According to r²SCAN shifted to the HSE06 gap + SOC, orthorhombic RbPbI₃ (Pnma, No. 62) has a long-wavelength index of refraction of 2.28, an electronic dielectric constant of 5.19, an optical constant n at 589 nm of 2.52, a birefringence Δn at long wavelengths of 0.085, a refractive-index anisotropy at 589 nm of 0.129 and a direct absorption onset at α = 1 μm⁻¹ of 2.50 eV. When RbPbI3 (Pnma) is measured, the electronic permittivity is 4.82 (film, refractive index from interference).

According to r²SCAN shifted to the HSE06 gap, cubic InPuF₆ (Fm3̄m, No. 225) has a long-wavelength index of refraction of 1.41, an electronic dielectric constant of 1.99, an optical constant n at 589 nm of 1.42, a V-number of 50, a direct absorption onset at α = 1 μm⁻¹ of 3.79 eV and a calculated optical absorption onset relative to Eg of 0.33 eV.

At the r²SCAN shifted to the HSE06 gap level, monoclinic Cu₂B₂Se₃S (C2, No. 5) shows a long-wavelength index of refraction of 2.81, an electronic dielectric constant of 7.90, an optical constant n at 589 nm of 3.02, a birefringence Δn at long wavelengths of 0.068, a refractive-index anisotropy at 589 nm of 0.092 and a direct absorption onset at α = 1 μm⁻¹ of 3.07 eV.

At the r²SCAN+U shifted to the HSE06 gap level, grattarolaite (Fe₃O₃(PO₄)) shows a long-wavelength index of refraction of 1.96, an electronic dielectric constant of 3.86, an optical constant n at 589 nm of 2.03, a birefringence Δn at long wavelengths of 0.034, a refractive-index anisotropy at 589 nm of 0.039 and a V-number of 18.

At the r²SCAN+rVV10 shifted to the HSE06 gap level, CsTlSiSe2S (C2/m) shows a long-wavelength index of refraction of 2.28, an electronic dielectric constant of 5.19, an optical constant n at 589 nm of 2.42, a birefringence Δn at long wavelengths of 0.168, a refractive-index anisotropy at 589 nm of 0.191 and a V-number of 11.

According to r²SCAN+rVV10 shifted to the HSE06 gap, Cs2GeOS2 (C2/m) has a long-wavelength index of refraction of 1.85, an electronic dielectric constant of 3.42, an optical constant n at 589 nm of 1.89, a birefringence Δn at long wavelengths of 0.185, a refractive-index anisotropy at 589 nm of 0.214 and a V-number of 26.

According to r²SCAN shifted to the HSE06 gap, monoclinic Bi₃AlMo₂O₁₂ (C2/c, No. 15) has a long-wavelength index of refraction of 2.27, an electronic dielectric constant of 5.15, an optical constant n at 589 nm of 2.36, a birefringence Δn at long wavelengths of 0.076, a refractive-index anisotropy at 589 nm of 0.101 and a V-number of 19.

According to r²SCAN+rVV10 shifted to the HSE06 gap, monoclinic C₄H₈Cd₃N₆O₁₀S₂ (P2₁/c, No. 14) has a long-wavelength index of refraction of 1.65, an electronic dielectric constant of 2.73, an optical constant n at 589 nm of 1.67, a birefringence Δn at long wavelengths of 0.145, a refractive-index anisotropy at 589 nm of 0.154 and a V-number of 53.

At the r²SCAN shifted to the HSE06 gap level, monoclinic Ba₂Cu₃O₆ (P2/m, No. 10) shows a long-wavelength index of refraction of 2.44, an electronic dielectric constant of 5.96, an optical constant n at 589 nm of 3.24, a birefringence Δn at long wavelengths of 1.002, a refractive-index anisotropy at 589 nm of 2.910 and a direct absorption onset at α = 1 μm⁻¹ of 1.68 eV.

At the r²SCAN+U shifted to the HSE06 gap level, orthorhombic Ti₃O₄ (Fmm2, No. 42) shows a long-wavelength index of refraction of 3.32, an electronic dielectric constant of 11.0, an optical constant n at 589 nm of 3.52, a birefringence Δn at long wavelengths of 0.287, a refractive-index anisotropy at 589 nm of 2.752 and a direct absorption onset at α = 1 μm⁻¹ of 1.61 eV.

According to r²SCAN shifted to the HSE06 gap + SOC, monoclinic UO₂Cl₂·H₂O (P2₁/m, No. 11) has a long-wavelength index of refraction of 1.76, an electronic dielectric constant of 3.10, an optical constant n at 589 nm of 1.79, a birefringence Δn at long wavelengths of 0.083, a refractive-index anisotropy at 589 nm of 0.098 and a V-number of 28. Experiment gives UO2Cl2(H2O) (phase not stated) a refractive index of 1.7 (at 589 nm, greatest principal value).

At the r²SCAN+U shifted to the HSE06 gap level, triclinic LiLa₂CrO₆ (P1̄, No. 2) shows a long-wavelength index of refraction of 2.00, an electronic dielectric constant of 3.99, an optical constant n at 589 nm of 2.08, a birefringence Δn at long wavelengths of 0.106, a refractive-index anisotropy at 589 nm of 0.194 and a direct absorption onset at α = 1 μm⁻¹ of 2.32 eV.

At the r²SCAN shifted to the HSE06 gap level, orthorhombic LaO(NO₃) (Pmmn, No. 59) shows a long-wavelength index of refraction of 1.87, an electronic dielectric constant of 3.51, an optical constant n at 589 nm of 1.91, a birefringence Δn at long wavelengths of 0.181, a refractive-index anisotropy at 589 nm of 0.200 and a V-number of 32.

According to r²SCAN+U shifted to the HSE06 gap, monoclinic ZnMnGe₂O₆ (P2₁/c, No. 14) has a long-wavelength index of refraction of 1.82, an electronic dielectric constant of 3.33, an optical constant n at 589 nm of 1.86, a birefringence Δn at long wavelengths of 0.031, a refractive-index anisotropy at 589 nm of 0.031 and a V-number of 33.

According to r²SCAN+U shifted to the HSE06 gap, CoPaO4 (P4/nbm) has a long-wavelength index of refraction of 2.39, an electronic dielectric constant of 5.73, an optical constant n at 589 nm of 2.54, a birefringence Δn at long wavelengths of 0.006, a refractive-index anisotropy at 589 nm of 0.002 and a V-number of 11.

According to r²SCAN+rVV10 shifted to the HSE06 gap, trigonal BS (P3̄m1, No. 164) has a long-wavelength index of refraction of 2.39, an electronic dielectric constant of 5.72, an optical constant n at 589 nm of 2.46, a birefringence Δn at long wavelengths of 0.384, a refractive-index anisotropy at 589 nm of 0.421 and a V-number of 27.